Experimentally, Ge1 Mn1 Pt1 (P-62c) has a saturation moment per atom of 1.1 μB (powder, 1.8 K, SQUID magnetometry). Within DFT-PBE, Ge1 Mn1 Pt1 [No. 194] is found to have a magnetic moment of 1.20 μB/atom.